[LDA] In2BSbAs2 (Imm2), uniaxial [100] strain of -0.5%: mean density of states in a window of roughly ±0.2 eV centred on EF = 0.125 states/eV per atom
[MACE-MPA-0 (machine-learned potential)] WInO4 (Cmmm), +1% uniaxial strain along [010] (remark: doubtful: it relaxed to a cell whose proportions differ from the given one's by over 8%): E(ε) − E(0) = 0.846 meV per atom, stress along the uniaxial loading direction (positive for tension) = 2.083 GPa
[PBEsol] Hf2AlO5 (Cmcm): mean density of states in a window of roughly ±0.4 eV centred on EF = 0.198 states/eV per atom
[PBEsol] Al (aluminum) (Im-3m), at 10 GPa: calculated bandgap = 0.0 eV [experiment: Al (phase not stated) at ambient pressure: band gap 0 eV (a metal, no gap)]
[PBEsol] TiTaO4 (I-4m2), -0.8% (001) biaxial strain: mean density of states in a window of roughly ±0.2 eV centred on EF = 0.684 states/eV per atom, spin polarization near EF = 84.00 %, largest on-site spin moment = 0.597 μB, E(ε) − E(0) = 1.508 meV per atom, average in-plane stress (tensile positive) = -2.129 GPa
[SOGGA] Nb3Zn2 (I4/mmm): mean density of states in a window of roughly ±0.2 eV centred on EF = 0.800 states/eV per atom
[PET-OMat-S (machine-learned potential)] Co5PtAl6 (Cmmm): B0 = 170 GPa
[r²SCAN] ordered SnS0.2Te0.8 (C2/m): average volume per atom = 31 A^3/atom
[HSE06] FrAg2CuTe2 (C2/m): formation energy = -0.5 eV/atom
[r²SCAN] Cr2AgSe4 (Fd-3m), spins parallel: average volume per atom = 22 A^3/atom
[PBEsol] AgPSe (Pnma), +0.8% (001) biaxial strain: average volume per atom = 22 A^3/atom
[PBEsol] La2Zr2O7 (lanthanum zirconate) (P21): average volume per atom = 14 A^3/atom [experiment: La2Zr2O7 (Fd-3m): volume 14.35 Å³/atom (diffraction)]